[r2SCAN] Nb5Si2 (P-1): formation energy = -0.35 eV per atom
[r2SCAN+U] Cu3Ti2Ta2O12 (C2/m): maximum local magnetic moment = 0.70 μB, magnetisation μ_0M = 0.00 T, magnetic energy difference ΔE = E_other − E_FM (lowest-energy other order) = -4 meV per magnetic atom
[r2SCAN] TcAlC2 (P63/mmc): calculated energy band gap = 0.00 eV
[r2SCAN+rVV10] trigonal AuInMoS4 (gold indium molybdenum sulfide) (P-3): net magnetization = 0.00 μB per atom
[r2SCAN+rVV10] triclinic Ru2Si2O9 (P1): maximum local magnetic moment = 1.21 μB, magnetisation μ_0M = 0.00 T
[r2SCAN] LuB3O6 (Pca21): D_calc = 6.04 g/cm³, E_compound − E_competing phases = 56 meV per atom, cohesive energy per atom = 6.85 eV per atom
[r2SCAN+DMFT at 600 K with a fixed double counting, paramagnetic] Sc3Co4Pd2In2Sn (Immm), double counting: fixed, bands: r2scan, kelvin: 600: E_g (DMFT, paramagnetic) = 0.0 eV, max. long-lived local moment m_z (DMFT, PM phase) = 0.56 μB, largest single-axis instantaneous local moment from dynamical mean-field theory = 1.48 μB
[r2SCAN] NiPtCu (I4mm): volume per atom = 12.6 A^3/atom
[r2SCAN] Cu2AuGe (Pmma): formation energy = 0.00 eV per atom
[r2SCAN] rhombohedral MnZn2As2 (manganese zinc arsenide) (R-3m): net magnetization = 0.00 μB per atom
[r2SCAN] rhombohedral CaSiO3(10-10) surface (R-3): surface energy = 0.36 J/m^2
[r2SCAN] triclinic ordered Sc1.5In1.5NOF10 (P-1): shear modulus = 28 GPa, Young's modulus = 66 GPa
[HSE06] Ag3Mn(NO3)F6 (P1): calculated energy band gap = 3.11 eV
[r2SCAN] tetragonal Ra6Bi2O11 (radium bismuth oxide) (I-4): volume per atom = 20.1 A^3/atom
[r2SCAN] triclinic Ba2V2Se5 (barium vanadium selenide) (P-1): D_calc = 5.13 g/cm³, E_compound − E_competing phases = 56 meV per atom, cohesive energy per atom = 4.46 eV per atom, N(E_F) = 0.26 per eV per atom
[HSE06] triclinic Fe16Al4Ge3O32 (P1): formation energy = -1.94 eV per atom
[r2SCAN] Mn22CoB6 (Fm-3m): net magnetization = 0.29 μB per atom
[r2SCAN+U] Fe4Ge3O12 (P1): net moment per magnetic atom from an unconstrained noncollinear calculation = 0.00 μB
[r2SCAN] half-Heusler YPdSb (F-43m): bulk modulus = 96 GPa
[r2SCAN] Rh2MnSi (Fm-3m): D_calc = 9.11 g/cm³, E_compound − E_competing phases = -15 meV per atom, cohesive energy per atom = 5.42 eV per atom, N(E_F) = 0.27 per eV per atom
[r2SCAN] monoclinic SrMo2O5 (strontium molybdenum oxide) (C2/m): calculated energy band gap = 0.00 eV
[r2SCAN] ScCo2Sn (I4/mmm): volume per atom = 15.0 A^3/atom; vs measured: ScCo2Sn (Fm-3m): volume = 14.81 Å³/atom (diffraction)
[r2SCANh] tetragonal LiBa2InO4 (lithium barium indium oxide) (I-4): formation energy = -2.26 eV per atom
[r2SCAN+rVV10] Bi2ZrO5 (P21/c): net magnetization = 0.00 μB per atom
[a learned potential, harmonic, on a structure that the potential relaxed and DFT didn't] hexagonal Zr3Be3Si2B (P-62m): lowest zone-center optical phonon frequency (MLIP, imaginary shown as negative) = 173 cm-1, highest Γ-point phonon frequency without LO-TO splitting (machine-learning potential) = 719 cm-1, MLIP-predicted frequency of the softest cell-doubling mode (negative for an unstable mode) = 134 cm-1, wavenumber of the largest imaginary mode from a machine-learned force field (written as negative, 0 if absent) = 0 cm-1, highest phonon wavenumber calculated with a machine-learning force field = 719 cm-1, first moment of the normalised phonon DOS from a machine-learned potential = 378 cm-1
[r2SCAN] orthorhombic Nb2O5 (niobium oxide) (Pmmn), no spin: calculated energy band gap = 2.75 eV; vs measured: Nb2O5 (amorphous): band gap = 3.4 eV
[r2SCAN] triclinic Cu3Si3B2 (P1), no spin: D_calc = 4.82 g/cm³, cohesive energy per atom = 4.69 eV per atom, N(E_F) = 0.167 per eV per atom
[r2SCAN] Ti2TcO6 (Pm): net magnetization = 0.00 μB per atom
[r2SCAN] cubic HfCoNi4 intermetallic (F-43m), (110) surface plane: surface energy = 2.43 J/m^2
[r2SCAN] trigonal BeInAlSiS6 (P3_1): volume per atom = 21.0 A^3/atom
[r2SCAN] Cs5KAsI3 (P21/m): formation energy = -1.23 eV per atom
[r2SCAN+rVV10] triclinic InReS3 (indium rhenium sulfide) (P-1): formation energy = -0.66 eV per atom